DFT results

According to GGA-PBEsol, Sn2Hg4Se3Te3 (space group Cm) has a formation energy of -0.20 eV/atom. According to GGA-PBE, Ba1 Ge2 O6 Sr1 (space group P4/mmm) has a formation energy of -2.11 eV/atom. According to MACE-MPA-0 (machine-learned potential), Au1 Sb1 Se2 (space group R3m) has a formation energy of -0.08 eV/atom. According to GGA-PBEsol, B1 Sc3 Sn1 (space group Pm-3m) has a formation energy of -0.64 eV/atom. As measured, AlPO4 (phase not stated) has a formation enthalpy of -1733.8 kJ/mol (single crystal, 298 K). At the GGA-PBEsol level, low-cristobalite AlPO4 (space group C222_1) (remark: doubtful: it includes the strain energy of another functional's geometry) shows a formation energy of -2.72 eV/atom. At the SevenNet-l3i5+D3(BJ) (machine-learned potential) level, scandium silver oxide (ScAgO2) (space group R3m) shows a formation energy of -2.22 eV/atom. At the GGA-PBE level, C3 Ge5 (space group Pm) (remark: doubtful: it includes the strain energy of another functional's geometry) shows a formation energy of 0.58 eV/atom. According to SevenNet-0 (machine-learned potential), potassium magnesium bismuth hydride (KMgBiH6) (space group P3m1) (remark: doubtful: it relaxed to a cell whose proportions differ from the given one's by over 8%) has a formation energy of 0.09 eV/atom. As measured, CoSi (P213) has a formation enthalpy of -100 kJ/mol, or -0.52 eV/atom (298 K). At the GGA-PBE level, cobalt silicide (CoSi) (space group Fm-3m) shows a formation energy of 0.09 eV/atom. At the r²SCAN level, Cd2 S1 Se1 (space group P3m1) (remark: doubtful: it includes the strain energy of another functional's geometry) shows a formation energy of -0.76 eV/atom. At the PBE+D3(BJ) level, Nb1 S1 Se1 (space group P-6m2) shows a formation energy of -1.00 eV/atom. At the GGA-PBEsol level, lead tin selenide (Pb4SnSe5) (space group R-3m) shows a formation energy of -0.55 eV/atom. At the GGA-PBEsol level, Al3 In2 N1 Sb4 (space group R3m) shows a formation energy of 0.07 eV/atom. According to PBE+D3(BJ), In5Sn (space group R32) (remark: doubtful: it includes the strain energy of another functional's geometry) has a formation energy of 0.02 eV/atom. According to GGA-PBE, scandium gallium nitride (Sc3GaN4) (space group Pmmm) has a formation energy of -1.39 eV/atom. According to r2SCAN+rVV10, As2 I1 S4 Sc1 (space group P4/mmm) (remark: doubtful: it includes the strain energy of another functional's geometry) has a formation energy of -0.61 eV/atom. At the GGA-PBEsol level, mercury zinc oxide (HgZn3O4) (space group P3m1) (remark: doubtful: it includes the strain energy of another functional's geometry) shows a formation energy of -1.11 eV/atom. At the SevenNet-l3i5 (machine-learned potential) level, Sc2CaSnO6 (space group R3) shows a formation energy of -2.87 eV/atom. At the GGA-PBE level, tantalum niobium chromium carbide (Ta4NbCrC4) (space group C2/m) shows a formation energy of -0.46 eV/atom. At the LAK level, potassium bismuth hafnium selenide (KBiHf2Se6) (space group P4/mmm) (remark: doubtful: it includes the strain energy of another functional's geometry) shows a formation energy of -0.87 eV/atom. At the GGA-PBEsol level, GeTaNbO6 (space group P42nm) shows a formation energy of -2.41 eV/atom. According to WC, In2AsP (space group P-4m2) has a formation energy of -0.20 eV/atom. When Cu2NiSn (alloy, Fm-3m) is measured, the formation enthalpy is -56.39 kJ/mol (298 K, tin solution drop calorimetry). According to SevenNet-l3i5 (machine-learned potential), L21 Cu2NiSn has a formation energy of 0.02 eV/atom. At the GGA-PBE level, C1 Ge3 Si4 (space group Amm2) shows a formation energy of 0.27 eV/atom.